Calculated properties

compound & symmetry & case & theory & remark & result & experiment \\
\hline
tetragonal LaRhSi$_{3}$ & I4mm & - & DFT (r2SCAN) & - & volume per atom 18.0 Å³ per atom & - \\
monoclinic MgSnO$_{2}$(010) & P2$_{1}$/m & 3.5 Å thick & DFT (LDA) & - & ionization potential 5.02 eV & - \\
alpha-tin monoselenide & - & 2D sheet, 1 layer thick & DFT (LDA) & - & ionization potential 4.64 eV & SnSe (orthorhombic (GeS-type, Pnma)): ionisation energy 4.92 eV ((100) face, XPS secondary cut-off) \\
WC-type vanadium nitride & - & C$_{N}$, dopant: C, 25% & DFT (PBE) & doubtful & DOS near E$_{F}$ (about ±0.4 eV) 0.481 states/eV per atom & - \\
PdPt3 & Pm-3m & Cd substituting for Pd, 25% Cd & DFT (PBE) & - & unit-cell parameter a 3.978 Å; mean dopant–neighbour distance over the 12 closest atoms 2.833 Å; ΔV$_{atom}$/V$_{atom}$ 1.552 % & - \\
monoclinic In$_{2}$GaP$_{2}$As & Cm & - & DFT (PBE) & doubtful: the gap is so narrow that the bands may be inverted & hole effective mass (harmonic mean over directions) 0.053 m₀ & - \\
Ga$_4$S$_2$SeTe & P3m1 & antimony on the tellurium site, substituted fraction x = 1/4 & r2SCAN+D4 & doubtful: the moment doesn't fit the electron count, so bands are partly filled on this k-mesh & calculated energy of the lowest unoccupied state relative to the highest occupied state 0.000 eV & - \\
antifluorite lithium oxide(111) & - & 16.0 Å thick & DFT (PBE) & - & specific surface energy 0.53 J/m^2 & - \\